Compound, Symmetry, System, experiment, Theory, Result
HfSSe, -, "two-dimensional (2D) nanosheet, bilayer, one layer rotated by 180°, Se directly above Hf", -, DFT-LDA, bilayer binding energy 0.170 J m⁻²
tetragonal Fe2PtTa, P4/mmm, -, -, PET-OMat-S (machine-learned potential), average volume per atom 13.6 A^3/atom
tetragonal Co2PtTi, P4/mmm, -, -, GGA-PBEsol, E_form -0.52 eV per atom
tetragonal ordered Hf0.5Ti0.5Ag, P4mm, superlattice with 1/1 periodicity, -, GGA-PBEsol, average volume per atom 17.8 A^3/atom
wurtzite HgTe, P63mc, -, HgTe (F-43m): bulk modulus = 42.2 GPa (quoted from Landolt-Börnstein), GGA-PBEsol, bulk modulus B 42 GPa
monoclinic ordered Si0.5Ge0.5S2, P21, -, -, HSE06+D3, computed energy band gap 3.84 eV
orthorhombic BaMgSi2SrZn, Pmm2, superlattice with 1/1 periodicity, -, r²SCAN, D_calc 3.996 g/cm³; average distance from each atom to its closest neighbor 2.914 Å; unit-cell parameter a 4.478 Å; lattice constant b 4.499 Å; lattice parameter c 7.648 Å; mean separation ⟨d⟩ between magnesium and its 4 closest neighbors 2.722 Å
full-Heusler Co2FeSi, -, -, "ordered moment = 2.6 μB (L2_1 full Heusler, for Fe, 300 K, XMCD at L2)", r²SCAN, average DOS within approximately ±0.4 eV of the Fermi level 0.299 states/eV per atom; DOS spin polarization near E_F -4.55 %; maximum spin magnetic moment on a single atom 3.132 Bohr magnetons; m_L (most magnetic element) 0.035 Bohr magnetons
orthorhombic Ga2LaPd, Cmcm, -, -, r²SCAN, E_form -0.86 eV per atom
tetragonal CdKO2Rb, I4mm, -, -, SevenNet-l3i5+D3(BJ) (machine-learned potential), average volume per atom 23.1 A^3/atom
monoclinic Co2Cu6NiPt, Pm, -, -, PBEsol+DMFT, maximum long-time d-shell magnetic moment in the paramagnetic phase 1.076 Bohr magnetons; largest unscreened (instantaneous) d-shell local moment 1.686 Bohr magnetons; mass enhancement factor 2.674
monoclinic S2Se2SnZr, Cm, -, -, rVV10, computed energy band gap 0.00 eV